{"compound": "orthorhombic ordered Mg0.4Zn0.6S0.8Se0.2", "space_group": "Imm2", "system": "neutral Vac_Zn (site 1 of 3), 30-atom supercell", "method": "HSE06", "remark": "doubtful: the moment doesn't fit the electron count, so bands are partly filled on this k-mesh", "calculated maximum bandgap in the neighbourhood of the Fermi energy [eV]": 3.020, "calculated electronic gap between occupied and empty levels [eV]": 0.000, "cell spin magnetic moment [Bohr magnetons]": 1, "max. atomic spin moment m_s [Bohr magnetons]": 0.207}
{"compound": "Mo3Al2C", "space_group": "P4132", "system": "Mn substituting for Mo, 1 in 12", "method": "r2SCAN", "DOS near E_F (about ±0.4 eV) [states/eV per atom]": 0.553, "spin polarization near the Fermi level [%]": 4.15, "cell spin magnetic moment [Bohr magnetons]": 3.515, "max. atomic spin moment m_s [Bohr magnetons]": 3.044}
{"compound": "tetragonal Ti4CoPd(101) slab", "space_group": "P4/mmm", "system": "slab thickness = 11.4 Å", "method": "MACE-MPA-0 (machine-learned potential)", "surface energy γ [J/m2]": 2.10}
{"compound": "tetragonal CeRh2Sn2(100) slab", "space_group": "P4/nmm", "system": "slab thickness = 4.4 Å", "method": "PBEsol", "total magnetic moment per atom [μ_B/atom]": 0.00}
{"compound": "monoclinic CdGa2Se2Te2", "space_group": "C2", "method": "r2SCAN+D4", "calculated maximum bandgap in the neighbourhood of the Fermi energy [eV]": 1.527, "calculated electronic gap between occupied and empty levels [eV]": 1.527}
{"compound": "monoclinic YNi4Zn8", "space_group": "C2/m", "system": "neutral N_i, 26-atom supercell", "method": "PBEsol", "DOS near E_F (about ±0.4 eV) [states/eV per atom]": 0.439}
{"compound": "trigonal Ti6Ta2Mo", "space_group": "P-3", "method": "EAM (force field)", "remark": "doubtful", "bulk modulus B [GPa]": 128}
{"compound": "orthorhombic CaMgC3", "space_group": "Pmn21", "method": "AM05", "calculated electronic band gap [eV]": 1.27}
{"compound": "orthorhombic nickel monoboride", "space_group": "Pnma", "method": "optPBE-vdW", "formation energy [eV/atom]": -0.19, "measured": "NiB (Cmcm): formation enthalpy = -46 kJ/mol (quoted from thermochemical reference data)"}
{"compound": "C54 titanium disilicide", "system": "Li_Ti, 8.33% Li-doped", "method": "r2SCAN", "DOS near E_F (about ±0.4 eV) [states/eV per atom]": 0.363}
{"compound": "monoclinic MgSn2O3", "space_group": "C2/m", "method": "SCAN", "calculated electronic band gap [eV]": 1.94}
{"compound": "monoclinic ordered In0.25Al0.75BAs2", "space_group": "Cm", "method": "r2SCAN", "DOS near E_F (about ±0.4 eV) [states/eV per atom]": 0.057}